PBE predicts that the (001) facet of tetragonal IrO₂ in P4₂/mnm, #136 (4.8 Å slab) has a surface energy γ of 2.6 J/m².

optB88-vdW gives rhombohedral Hf₄CN₃ in R3̄m, #166 an electronic density of states near the Fermi level (within about 0.4 eV) of 0.265 states/eV per atom.

PBEsol gives the (112̄0) facet of δ1-MoN (5.7 Å slab) an electronic density of states near the Fermi level (within about 0.2 eV) of 0.469 states/eV per atom.

r2SCAN gives triclinic InGaAl₆As₈ in P1, #1 (remark: doubtful) an average electron effective mass of 0.33 m_e.

PBE predicts that trigonal PtAu₃Bi₂Sn₂ in P3m1, #156 has an electronic density of states near the Fermi level (within about 0.4 eV) of 0.421 states/eV per atom.

PBE predicts that In incorporated on the Zn sublattice (InZn) (site 1 of 3) in trigonal MgZn₃O₄ in P3m1, #156 (16.7% In doping) has a lattice constant a of 3.320 Å, a c-axis lattice parameter of 10.81 Å, an average bond length at the dopant site (4 nearest neighbors) of 2.217 Å and a per-atom volume change ΔV/V0 of 4.513 %.

HSE06@PBE predicts that a sheet of BiSbS3 has an electron affinity of 5.1 eV.

r2SCAN predicts that Ti incorporated on the Sc sublattice (TiSc) in tetragonal LiScCoH₅ in P4/nmm, #129 (1 in every 4 substituted) (remark: doubtful) has a total spin moment ms of the cell of 1 Bohr magnetons.

MS2 gives Ba incorporated on the Sr sublattice (BaSr) in tetragonal SrAg₂Ge₂ in I4/mmm, #139 (1 in every 5 substituted) an electronic density of states near the Fermi level (within about 0.4 eV) of 0.329 states/eV per atom.

PET-OMAD-S (machine-learned potential) predicts that the (010) facet of marcasite FeS₂ in Pnnm, #58 (8.1 Å slab) has a surface energy γ of 1.4 J/m².

r2SCAN+rVV10 gives the (001) facet of MoPt2-type VPt₂ (8.4 Å slab) an electronic density of states near the Fermi level (within about 0.2 eV) of 1.237 states/eV per atom.

PET-OMat-S (machine-learned potential) gives monoclinic Sn₄PbGeTe₆ in C2/m, #12 a polycrystalline transverse sound velocity of 1.811 km/s and a θD^el of 188.0 K.

PBEsol gives a sheet of SnGeSb4Te2Se6 an E_form of -0.2 eV per atom.

MACE-MPA-0 (machine-learned potential) gives monoclinic Ta₃NbO₁₀ in Pm, #6 (remark: doubtful: it relaxed to a cell whose proportions differ from the given one's by over 8%) a volume of 17 Å³ per atom.

PBEsol gives the (100) facet of tetragonal TaMoN in P4/nmm, #129 (4.6 Å slab) a surface energy γ of 3.4 J/m².

LAK predicts that rhombohedral Li₂TaNbO₆ in R3, #146 (remark: doubtful: it includes the strain energy of another functional's geometry) has an E_form of -2.9 eV per atom.

HSE03 predicts that tetragonal Ba₂ZrTiO₆ in P4mm, #99 has a calculated Eg of 3.6 eV. In experiments on Ba2ZrTiO6 (alloy, Pm-3m), the band gap is 3.3 eV (diffuse reflectance).

HSE06@PBE gives AlAs a calculated Eg (direct) of 2.773 eV. Experimentally, it has a smallest direct gap of 2.95 eV (zincblende, 300 K).

PBE gives a neutral Si-on-Pt antisite (SiPt) in MnP-type PtSi (simulation box of 32 atoms) an average nearest-neighbor outward relaxation at the defect site of 0.019 Å and a largest displacement magnitude among host-lattice atoms of 0.258 Å.

PET-OMat-S (machine-learned potential) predicts that a neutral Ge vacancy (VGe) in hexagonal Ge₃Si₃N₈ in P6̄, #174 (28-atom cell, μi = μi(pure element)) has a formation enthalpy of 8.8 eV.

PBE gives tetragonal TiNbRu₂ in P4/mmm, #123 an electronic density of states near the Fermi level (within about 0.2 eV) of 0.800 states/eV per atom and an average vF of 3.305 10⁵ m/s.

GFN1-xTB (tight binding) predicts that cubic Sn₃SiGe₄ in P4̄3m, #215 has a G_Hill of 24.08 GPa, a VRH Young's modulus of 64.68 GPa, a SiGe–SnGe mixing energy (F4̄3m endmembers as reference) of -22.79 meV atom⁻¹, a Hill-averaged Poisson ratio of 0.343, a theoretical Vickers hardness (Hv, empirical model) of 3.637 GPa and a longitudinal wave velocity of the polycrystalline aggregate of 4.380 km/s.

PET-OMat-S (machine-learned potential) predicts that the (001) facet of orthorhombic Ta₃Ge₂Si₄ in C222, #21 (6.7 Å slab) has a surface energy γ of 2.1 J/m².

PBE gives the (100) facet of tetragonal ZrVSi in P4/nmm, #129 (11.1 Å slab) a workfunction of 3.9 eV.